## BaLa2O5Pt [#127]
DFT (r2SCAN) results
volume: 16 Å³ per atom
lab value: volume 15.73 Å³/atom (diffraction)